DFT results

1. In2Mg in P-62m: r2SCAN+SOC formation enthalpy -0.04 eV atom⁻¹
2. AlAsC2Ti4 in P-6m2: LDA (VWN) electronic density of states near the Fermi level (within about 0.2 eV) 0.579 states/eV per atom
3. AlBa2O6W in Fm-3m: PBEsol formation enthalpy -2.78 eV atom⁻¹
4. Cl6InSeTl in I-4, uniaxial [001] strain of -2.4%, laterally clamped: evGW@r2SCAN calculated energy gap 4.02 eV
5. CGe5Si2 in Cmm2: PBEsol (remark: without LO-TO splitting) highest Γ-point phonon frequency 585 cm-1
6. CGe6Si in R3m, uniaxial strain ∥ [0001]: -1%: MS-B86bl electronic density of states near the Fermi level (within about 0.2 eV) 0.061 states/eV per atom
7. AuGa2La3 in P4/mmm, biaxial ε∥ = -0.75%, (001) plane: HSE06 lowest q = 0 optical phonon frequency ν_opt (minus sign if imaginary) 42.97 cm-1
8. chalcopyrite AgGaSe2: PBEsol volume per atom 24.3 Å³ per atom; vs measured: volume 24.26 Å³/atom (diffraction)
9. F6FeV in R-3: optB88-vdW+U+SOC net magnetic moment μ 0.37 Bohr magnetons per atom
10. AgCoSn4 in P4/mmm, at the lattice parameters of CoCuSn4: LDA calculated energy gap 0.00 eV
11. D022 Ni3V: r²SCAN basal-plane ρλ 12.53 10⁻¹⁶ Ω m², (ρλ)_c 11.49 10⁻¹⁶ Ω m²
12. Al4GaInP6 in P3m1, biaxial ε∥ = -1%, (0001) plane: LDA calculated minimum vertical band gap 1.430 eV
13. BaGa2Pd2Y in P-3m1: HSE06 volume per atom 23.7 Å³ per atom
14. CaZrGeO5 in C2/c: SevenNet-0 (machine-learned potential) formation enthalpy -2.75 eV atom⁻¹
15. AlNbRu2 in Fm-3m: AM05+SOC electronic density of states near the Fermi level (within about 0.2 eV) 0.084 states/eV per atom
16. AlCu in Pm-3m, ε_biax = +2.4% in the (001) plane, all other strains zero: PET-OMat-S (machine-learned potential) (remark: without LO-TO splitting) highest Γ-point phonon frequency 220 cm-1
17. ordered YTe0.5Se0.5 in R3m, uniaxial strain ∥ [11-20]: +1.5%: PBEsol (remark: doubtful) average vF 2.899 10⁵ m/s
18. LaNNiSi in P4/nmm: PBEsol intrinsic resistivity at 300 K 20.1 μΩ-cm
19. Ni2RhTa in P4/mmm: HSE06 (remark: doubtful: it includes the strain energy of another functional's geometry) formation enthalpy -0.48 eV atom⁻¹
20. CGe4Sn in I-4m2, pressurized to 3 GPa: WC electronic density of states near the Fermi level (within about 0.2 eV) 0.245 states/eV per atom
21. GeLi2MgTe4 in I-4: r²SCAN calculated minimum vertical band gap 1.653 eV
22. Ga6InZn in P4/mmm: r²SCAN lowest q = 0 optical phonon frequency ν_opt (minus sign if imaginary) -57.61 cm-1
23. Cl4Na2Yb in I4/mmm: PET-OMat-S (machine-learned potential) formation enthalpy -1.83 eV atom⁻¹
24. AgCaPt4 in F-43m: PBEsol bulk elastic modulus 172 GPa
25. NP in P1: PET-OMat-S+D3(BJ) (machine-learned potential) volume per atom 20.0 Å³ per atom
26. Pt2AuZn3 in P4/mmm: PBEsol (remark: without LO-TO splitting) highest Γ-point phonon frequency 213 cm-1
27. F6InLiRb2 in Fm-3m: HSE06 volume per atom 15.2 Å³ per atom
28. alpha-SSn, biaxial ε∥ = +1.5%, (001) plane: LDA lowest q = 0 optical phonon frequency ν_opt (minus sign if imaginary) 40.09 cm-1
29. HfIrCu in Cmcm, +1.6% biaxial strain in the (010) plane: AM05 volume per atom 15.9 Å³ per atom
30. AlNaSe2 in C2/c, biaxial ε∥ = -1.6%, (001) plane: HISS (remark: without LO-TO splitting) highest Γ-point phonon frequency 436 cm-1
31. Au2Rb2Te4Th in C2/m: PBEsol (remark: doubtful) relative permittivity εr (electronic contribution, averaged over directions) 8.204, mean long-wavelength refractive index 2.864
32. RuSn2 in I4/mcm, biaxial ε∥ = -1%, (110) plane: HSE06 volume per atom 19.0 Å³ per atom; vs measured: unstrained RuSn2 (I4/mcm): volume 19.37 Å³/atom (diffraction)